Calculated properties

DFT-PBE gives B2AlP2Sb (space group P3m1) a hole eff. mass (directional harmonic avg.) of 0.278 m0, a G_VRH of 70.27 GPa, an aggregate Young's modulus Y (VRH) of 170.6 GPa, a c11 of 195.7 GPa and a c12 of 45.72 GPa.
MACE-MPA-0 (machine-learned potential) predicts that NiAuSn8 (space group C222) (-0.75% strain applied along the [010] axis) has a cell volume per atom of 24.7 A^3/atom.
Experimentally, BN (hexagonal (h-BN), P63/mmc) has a smallest direct gap of 6.45 eV (film, doped, 300 K, photocurrent excitation spectroscopy). HSE06@PBE gives BN (space group P-6m2) (+3% strain applied along the [11-20] axis) a calculated minimum direct band gap of 5.669 eV.
DFT-PBEsol gives YCuOS (space group Pmm2) ((001)-plane biaxial strain: +2.4%) a longest S bond length in the first coordination shell of 2.369 Å.
PET-MAD-S 1.6 (machine-learned potential) gives NaAgSe (space group P4/nmm) an incompressibility of 38 GPa.
GFN1-xTB (tight binding) predicts that hexagonal close-packed Ru (at 6 GPa) has a lowest zone-centre optic mode frequency (negative when imaginary) of 167.4 cm-1.
PBE+D3(BJ) gives In2SeS (space group P-3m1) (ordered, space group P3m1, 0% unlike pairs) a ρ of 5.071 g cm⁻³ and a mean nearest-neighbor separation of 2.598 Å.
SevenNet-l3i5 (machine-learned potential) predicts that Li2ZrMoO4 (space group P-6m2) has a cell volume per atom of 10.6 A^3/atom.
DFT (LDA) gives ZrTi3O8 (space group Cmmm) (shear strain of +3% between the [100] and [010] directions) a CBM effective mass of 0.90 m0.
DFT-PBE gives MoMnB8 (space group P2/m) an average of the 12 shortest interatomic distances from the Mo site of 2.263 Å.
DFT-PBE predicts that Cd4SnS3Te2 (space group I4mm) (at 0.5 GPa) has a cell volume per atom of 25.0 A^3/atom.
HSE06@PBE gives Ruddlesden-Popper Sr2ZrO4 ((001)-plane biaxial strain: -3%) a calculated minimum direct band gap of 5.596 eV.
Experimentally, BiCrO3 (C2/c) has a volume of 11.77 Å³/atom (80 K, diffraction). DFT-PBEsol predicts that BiCrO3 (space group R32) has a cell volume per atom of 12.6 A^3/atom.
As measured, FeNi3 (Cu3Au type, Pm-3m) has a saturation moment per atom of 1.2 μB (0 K, ordered state). DFT-PBE predicts that FeNi3 (space group P4/mmm) has a net magnetic moment μ of 1.08 Bohr magnetons per atom.
PET-OMAD-S+D3(BJ) (machine-learned potential) predicts that Sc3AlN4 (space group P4/mmm) (+1.2% strain applied along the [110] axis) (remark: without LO-TO splitting) has a maximum zone-center phonon frequency (no LO-TO splitting) of 780 cm-1.
DFT-PBEsol gives TiIrCoAl (space group Pmmm) a cell volume per atom of 13.2 A^3/atom.
GFN1-xTB (tight binding) gives Cu2ClBr (space group P3m1) a lowest zone-centre optic mode frequency (negative when imaginary) of 44.91 cm-1.
DFT-PBEsol predicts that a freestanding sheet of RuFeCTe has a WF of 4.21 eV.
DFT (LDA) predicts that rock-salt LaS has an electronic DOS in a window of about ±0.2 eV centered on the Fermi energy of 0.461 states/eV per atom and an average electron speed at the Fermi level of 8.710 10⁵ m/s.
DFT-PBE predicts that Cr4V2Si5 (space group Ibam) has a net magnetic moment μ of 0.24 Bohr magnetons per atom.
AM05 predicts that Ba3SnTi2O9 (space group P4/mmm) (remark: doubtful) has a hole eff. mass (directional harmonic avg.) of 1.160 m0.
DFT-PBEsol predicts that La3FeAl2O9 (space group P4/mmm) (+2% uniaxial strain along [001]) has a unit-cell edge length a of 3.767 Å, a c-axis lattice parameter of 11.64 Å, a ρ of 6.741 g cm⁻³, a mean nearest-neighbor separation of 2.047 Å, a smallest first-neighbour distance of iron of 1.883 Å and a longest Fe bond length in the first coordination shell of 1.979 Å.
DFT-PBEsol predicts that Al2MoO6 (space group P-31m) has a cell volume per atom of 9.3 A^3/atom.
DFT (LDA) gives Co3Fe (space group Pm-3m) (remark: not the ground state) an electronic DOS in a window of about ±0.2 eV centered on the Fermi energy of 1.977 states/eV per atom, an average electron speed at the Fermi level of 2.365 10⁵ m/s, a spin polarization near E_F of 26.54 %, a G_VRH of 157.1 GPa, an aggregate Young's modulus Y (VRH) of 368.3 GPa and a c11 of 317.4 GPa.